1. ordered InP<sub>0.2</sub>As<sub>0.6</sub>Sb<sub>0.2</sub> (Imm2): PET-MAD-S 1.6+D3(BJ) (machine-learned potential) Θ<sub>D</sub> (elastic) 228.0 K
2. Cs<sub>3</sub>La<sub>2</sub>ScS<sub>6</sub> (Cm): PBEsol (remark: doubtful) hole eff. mass (directional harmonic avg.) 0.881 m_0
3. Rb<sub>2</sub>H<sub>2</sub>SSe (Pm): rSCAN effective mass of electrons 0.38 m_0
4. ordered Ba<sub>1.5</sub>Sr<sub>0.5</sub>HfSe<sub>2</sub>S<sub>2</sub> (P1): r2SCAN density 4.788 g/cc, average nearest-neighbour interatomic distance 2.610 Å, cell parameter a 6.853 Å, unit-cell edge length b 6.902 Å, unit-cell edge length c 10.16 Å, mean nearest-neighbour (NN) separation for sulfur 2.374 Å
5. HgBiOTe (Cmme), at 1.5 GPa: r2SCAN cell parameter a 5.783 Å, unit-cell edge length b 5.718 Å, unit-cell edge length c 11.27 Å, density 9.860 g/cc, average nearest-neighbour interatomic distance 2.656 Å, average of the 6 shortest interatomic distances from the Hg site 2.929 Å
6. BaSr2SnO (P4/mmm): HSE06 B<sub>0</sub> 44 GPa
7. PbO<sub>2</sub> (C2/m): HSE06 volume per atom 14.7 A^3/atom [measured: PbO2 (P42/mnm): volume = 13.87 Å³/atom (diffraction)]
8. ordered CdS<sub>0.25</sub>Te<sub>0.75</sub> (Amm2): HISS+SOC volume per atom 32.1 A^3/atom
9. InVO<sub>4</sub> (I4<sub>1</sub>/amd): HSE06 formation energy -2.05 eV/atom
10. Sr2CN2F2 (P-3m1), +0.5% uniaxial strain along [1-100]: HSE06 average transverse strain -0.139 %
11. Sc<sub>2</sub>O<sub>3</sub> (C2/m): HSE06 computed band gap E<sub>g</sub> 5.54 eV [measured: Sc2O3 (Ia-3): band gap = 5.7 eV]
12. Pb<sub>3</sub>SnS<sub>4</sub> (Amm2): HSE06 computed band gap E<sub>g</sub> 1.34 eV